{"formula": "Hf2TiSiO8", "sg": "Cmm2, No. 35", "case": "neutral O vacancy (site 3 of 4), 24-atom simulation cell", "xc": "HSE", "remark": "doubtful", "calculated width of the largest electronic gap close to EF [eV]": 2.124}
{"formula": "silver thioarsenate", "sg": "I-42m, No. 121", "case": "P-on-As substitution, 1 out of 5", "xc": "HSE", "calculated width of the largest electronic gap close to EF [eV]": 1.667, "calculated energy of the lowest unoccupied state relative to the highest occupied state [eV]": 1.667}
{"formula": "wurtz-kesterite Li2ZnSnS4", "case": "Au-on-Zn substitution, 25% Au doping", "xc": "r2SCAN+rVV10", "calculated width of the largest electronic gap close to EF [eV]": 1.758, "calculated energy of the lowest unoccupied state relative to the highest occupied state [eV]": 0.401, "measured": "undoped Li2ZnSnS4 (Pc): band gap 2.87 eV (powder, diffuse reflectance)"}
{"formula": "Cd4HgSeTe4", "sg": "Cm, No. 8", "case": "neutral Te vacancy (next to 4 Cd), 30-atom simulation cell", "xc": "r²SCAN", "calculated width of the largest electronic gap close to EF [eV]": 1.114, "calculated energy of the lowest unoccupied state relative to the highest occupied state [eV]": 1.114}
{"formula": "InGaAl4Sb6", "sg": "Pm", "case": "neutral Al-on-In antisite, 48-atom cell", "xc": "vdW-DF3-opt1", "calculated width of the largest electronic gap close to EF [eV]": 0.579, "calculated energy of the lowest unoccupied state relative to the highest occupied state [eV]": 0.579}
{"formula": "LiSc2NbO6", "sg": "R3, No. 146", "case": "neutral Nb vacancy, 40-atom simulation cell", "xc": "HSE", "calculated width of the largest electronic gap close to EF [eV]": 2.426, "calculated energy of the lowest unoccupied state relative to the highest occupied state [eV]": 1.579, "net magnetic moment of the simulation cell (spin only) [μ_B]": 5, "largest single-site spin moment (m_max) [μ_B]": 0.824}
{"formula": "PbCO2Cl", "sg": "C2/m, No. 12", "case": "Te-on-Cl substitution, 1 out of 8", "xc": "evGW0@r2SCAN", "calculated width of the largest electronic gap close to EF [eV]": 2.367, "calculated energy of the lowest unoccupied state relative to the highest occupied state [eV]": 2.015}
{"formula": "TiSn4Se10", "sg": "P-3m1", "case": "neutral Se vacancy (site 5 of 5), 45-atom cell", "xc": "HSE06+D3(BJ)", "calculated width of the largest electronic gap close to EF [eV]": 0.766, "calculated energy of the lowest unoccupied state relative to the highest occupied state [eV]": 0.766}
{"formula": "Mg3ZnSi2O8", "sg": "R-3m", "xc": "HSE", "calculated width of the largest electronic gap close to EF [eV]": 5.747, "calculated energy of the lowest unoccupied state relative to the highest occupied state [eV]": 5.747}
{"formula": "cadmium cyanamide", "sg": "R-3m, No. 166", "case": "Ge-on-N substitution, 3.85% Ge doping", "xc": "HSE", "remark": "doubtful: the run may have ended in a false, metastable or unconverged electronic or spin state", "calculated width of the largest electronic gap close to EF [eV]": 2.408, "calculated energy of the lowest unoccupied state relative to the highest occupied state [eV]": 0.000, "largest single-site spin moment (m_max) [μ_B]": 0.097}
{"formula": "IrAsTe", "sg": "Pmn21", "case": "neutral Ir-on-Te antisite, 24-atom cell", "xc": "M08-HX", "remark": "doubtful: the run may have ended in a false, metastable or unconverged electronic or spin state", "calculated width of the largest electronic gap close to EF [eV]": 1.642, "calculated energy of the lowest unoccupied state relative to the highest occupied state [eV]": 0.000, "net magnetic moment of the simulation cell (spin only) [μ_B]": 0.250, "largest single-site spin moment (m_max) [μ_B]": 0.188}
{"formula": "KLiCu2Cl4", "sg": "I222, No. 23", "case": "neutral Cl vacancy, 32-atom simulation cell", "xc": "HSE", "calculated width of the largest electronic gap close to EF [eV]": 1.634, "calculated energy of the lowest unoccupied state relative to the highest occupied state [eV]": 1.226, "net magnetic moment of the simulation cell (spin only) [μ_B]": 1}
{"formula": "sodium tetrabromogallate", "sg": "Pnma, No. 62", "case": "neutral antisite Ga on the Na sublattice, 24-atom simulation cell", "xc": "DD-RSH-CAM", "calculated width of the largest electronic gap close to EF [eV]": 5.715, "calculated energy of the lowest unoccupied state relative to the highest occupied state [eV]": 5.715}
{"formula": "TaMoReSe6", "case": "Br-on-Se substitution (next to 1 Mo and 2 Re) in a sheet, 1 out of 18", "xc": "LDA", "remark": "doubtful", "calculated width of the largest electronic gap close to EF [eV]": 0.746}
{"formula": "ordered Rb0.5K2.5As", "sg": "P3m1, No. 156", "case": "neutral Cu in an interstitial position, 24-atom simulation cell", "xc": "HSE", "calculated width of the largest electronic gap close to EF [eV]": 0.347, "calculated energy of the lowest unoccupied state relative to the highest occupied state [eV]": 0.000}
{"formula": "CaPS3", "case": "sheet", "xc": "HSE", "calculated width of the largest electronic gap close to EF [eV]": 3.850, "calculated energy of the lowest unoccupied state relative to the highest occupied state [eV]": 3.850}